β-Sn, +2% biaxial strain in the (001) plane, other dimensions held
functional: PET-MAD-S 1.6 (machine-learned potential)
softest optical mode frequency at q = 0 (negative if unstable): 37.24 cm⁻¹

Ba2YNbO6 (Fm-3m), -4.5% uniaxial strain along [111]
functional: GGA-PBEsol
average electron effective mass: 0.60 m0

trigonal AlGaSb2 (P3m1), -4.5% biaxial strain in the (11-20) plane
functional: GGA-PBEsol
remark: doubtful: the gap is so narrow that the bands may be crossed or inverted
theoretical E_gap: 0.04 eV

monoclinic Al3B4N7 (Cm)
functional: r2SCAN+rVV10
theoretical minimum direct band gap: 3.906 eV

beta-Mo2N, +1.5% biaxial strain in the (001) plane
functional: GGA-PBEsol
theoretical E_gap: 0.00 eV
lab value: unstrained Mo2N (phase not stated): band gap = 0 eV (a metal, no gap)

palmierite-type Ba3Nb2O8 (R-3m), +3% uniaxial strain along [1-100]
functional: MACE-MPA-0 (machine-learned potential)
atomic volume: 18.7 A^3/atom
lab value: unstrained Ba3Nb2O8 (R-3m): volume = 17.29 Å³/atom (diffraction)

trigonal CdH6KLu (P3m1)
functional: optB86b-vdW
directional harmonic mean hole mass ⟨1/m_h*⟩⁻¹: 0.346 m0

Ga7Te10 (R32), +1% biaxial strain in the (0001) plane
functional: GGA-PBE
directional harmonic mean hole mass ⟨1/m_h*⟩⁻¹: 2.292 m0
strain energy: 0.433 meV atom⁻¹
mean biaxial stress (tension positive): 0.320 GPa

rock salt BaS (Fm-3m)
functional: PW91
theoretical minimum direct band gap: 2.261 eV
lab value: smallest direct gap = 3.94 eV (NaCl structure, 2 K, at X)

MnHgS2 (P-4m2)
functional: HSE
remark: not the ground state
net magnetic moment μ: 1.25 Bohr magnetons per atom

Cl6PbZn, 2D sheet
functional: DFT-LDA
E_vac − E_CBM: 6.43 eV

GaBNAs (P-6m2)
functional: PET-MAD-S 1.6+D3(BJ) (machine-learned potential)
formation energy from the elements: 0.04 eV atom⁻¹

Li2PbSi (P63/mmc), at 2 GPa
functional: GGA-PBE
atomic volume: 21.2 A^3/atom

ReO3-type O3W, +2% uniaxial strain along [001]
functional: GGA-PBE
strain energy: 9.645 meV atom⁻¹
uniaxial stress (+ tensile, − compressive): 10.90 GPa

orthorhombic MnNbO4 (Cmmm)
functional: GGA-PBEsol
remark: not the ground state
atomic volume: 11.1 A^3/atom

NiCr2O4 (Fd-3m), -2.25% uniaxial strain along [001]
functional: GGA-PBEsol
net magnetic moment μ: 0.57 Bohr magnetons per atom
lab value: unstrained NiCr2O4 (spinel, Fd-3m): saturation moment per atom = 0.0471 μB (4 K)

trigonal Al2GaNP2 (P3m1)
functional: GGA-PBE
a-axis lattice constant: 3.635 Å
cell parameter along the c axis: 9.073 Å
D_calc: 3.193 g/cm3
average nearest-neighbor distance ⟨d_NN⟩: 2.171 Å

Ir
functional: GGA-PBEsol
DOS near E_F (about ±0.2 eV): 0.897 states/eV per atom
⟨v_F⟩: 8.001 10⁵ m/s
G_VRH: 243.6 GPa
modulus of elasticity (Hill average): 604.3 GPa
C11: 646.5 GPa
C12: 258.4 GPa
lab value: shear modulus = 210 GPa (fcc, 293 K), Young's modulus = 515 GPa (fcc), C11 = 580 GPa (fcc, 298 K), C12 = 242 GPa (single crystal, 300 K)

HfMo2Si2 (I4/mmm), on the lattice of HfNi2Si2
functional: GGA-PBE
average nearest-neighbor distance ⟨d_NN⟩: 2.327 Å
avg. NN distance at the Mo site (4 neighbors): 2.337 Å

tetragonal Ca6Cl6PSb (P4/mmm)
functional: GGA-PBEsol
average electron effective mass: 0.42 m0

trigonal Ge5Si3 (P3m1), +1% uniaxial strain along [11-20], other dimensions held
functional: mBJ
theoretical minimum direct band gap: 0.777 eV

orthorhombic GeHgLi2O4 (C2221)
functional: SevenNet-0+D3(BJ) (machine-learned potential)
compression modulus: 69 GPa

BiSb3Se2Te4 (Cm), +1.5% uniaxial strain along [010]
functional: PET-MAD-S 1.6+D3(BJ) (machine-learned potential)
atomic volume: 31.5 A^3/atom

tetragonal CaGaN (P4/nmm), -1.6% biaxial strain in the (001) plane
functional: PET-OMAD-S (machine-learned potential)
atomic volume: 15.2 A^3/atom
lab value: unstrained CaGaN (P4/nmm): volume = 16.05 Å³/atom (diffraction)

rhombohedral Al4C3 (R-3m), +4.5% biaxial strain in the (11-20) plane
functional: mBJ
theoretical minimum direct band gap: 2.178 eV

monoclinic AsNbPTa (Cm)
functional: SevenNet-l3i5 (machine-learned potential)
formation energy from the elements: -0.79 eV atom⁻¹

orthorhombic Ge3Si7Sn4 (Imm2)
functional: r²SCAN
atomic volume: 24.5 A^3/atom

wurtzite CdSe (P63mc)
functional: GGA-PBEsol
softest optical mode frequency at q = 0 (negative if unstable): 33.01 cm⁻¹

monoclinic O4WZr (P2/c)
functional: r²SCAN
DOS near E_F (about ±0.4 eV): 0.595 states/eV per atom

TiVSi2 (Pmmm)
functional: PET-OMat-S (machine-learned potential)
remark: without LO-TO splitting
maximum zone-center phonon frequency (no LO-TO splitting): 424 cm⁻¹

TiCu (P63/mmc)
functional: GGA-PBE
DOS near E_F (about ±0.2 eV): 1.105 states/eV per atom
⟨v_F⟩: 2.878 10⁵ m/s

orthorhombic CoFeMn2 (Immm), +0.8% biaxial strain in the (001) plane
functional: MEAM (force field)
atomic volume: 11.9 A^3/atom